Calculated properties

C₈H₄As₂ (space group P2₁/c), at 2 GPa by rVV10 => volume 12.7 Å³ per atom
Se₈TaW₃ (space group P6̄m2), -1.6% biaxial strain in the (0001) plane by rev-vdW-DF2 => volume 20.4 Å³ per atom
bcc elemental tantalum, -0.5% biaxial strain in the (111) plane by HSE06 => volume 18.0 Å³ per atom; vs measured: unstrained Ta (Im-3m): volume 18.01 Å³/atom (diffraction)
BaCuO2 (space group Cmmm), -0.8% uniaxial strain along [010] by r²SCAN => volume 15.2 Å³ per atom
W2S3Se (space group R3m), R3m order with 15% unlike pairs by rVV10 => volume 19.2 Å³ per atom
Fe₁₅Pt (space group Pm3̄m), +0.5% uniaxial strain along [001] by MACE-MPA-0 (machine-learned potential) => volume 12.2 Å³ per atom
Cd₂Hg₄S₃Se₃ (space group P3m1), +3.6% biaxial strain in the (0001) plane by PBEsol => volume 28.0 Å³ per atom
Au₄Cr₃Pt (space group P2/m), +2.4% uniaxial strain along [100] by r²SCAN => volume 16.4 Å³ per atom
AlPt₇ (space group Fm3̄m) by r²SCAN+SOC => volume 15.0 Å³ per atom
CrFeNd₂O₆ (space group P4/mmm) by PET-OMat-S (machine-learned potential) => volume 11.8 Å³ per atom
Al₂Ga₂N₇Sc₃ (space group R3m) by HSE06 => volume 9.9 Å³ per atom
Ta2TiMoSi4 (space group Pmm2), +1% uniaxial strain along [010] by LDA => volume 14.8 Å³ per atom